Simulation summary

formula & symmetry & system & observed & method & remark & mean atomic volume [Å³/atom] \\
\hline
SnCdO2 (tin cadmium oxide) & P2_1/m & - & - & PBE+D3(BJ) & - & 17.1 \\
bcc In & - & initial symmetry I4/mmm & In (I4/mmm): volume 26.14 Å³/atom (diffraction) & DFT-PBEsol & - & 25.8 \\
Al3InN4 (aluminum indium nitride) & Pm-3m & at 9 GPa & - & PET-OMAD-S (machine-learned potential) & - & 9.3 \\
Ga4N3As & P3m1 & - & - & DFT-PBEsol & - & 13.7 \\
Zr4In2BO & P-3m1 & at 8 GPa & - & RPBE & - & 18.0 \\
baddeleyite-type TiO2 & P2_1/c & at 7.5 GPa & TiO2 (P21/c) at ambient pressure: volume 8.68 Å³/atom (diffraction) & DFT-PBEsol & - & 9.2 \\
Ba2FeNbO6 (barium iron niobium oxide) & P4/mmm & - & - & DFT-PBEsol & - & 13.2 \\
Mn2CoPdSb2 & R3m & - & - & DFT-PBE & - & 18.1 \\
SnGe5 (tin germanide) & P3m1 & at 6 GPa & - & DFT-PBE & - & 23.7 \\
W2MoO9 (tungsten molybdenum oxide) & Cmmm & - & - & PW91 & - & 15.3 \\
GaAl2PAs2 & P3m1 & at 1.5 GPa & - & DFT-PBEsol & - & 21.6 \\
Ti2SiO & Cmmm & - & - & MACE-MPA-0 (machine-learned potential) & doubtful: it relaxed to a cell whose proportions differ from the given one's by over 8% & 13.4 \\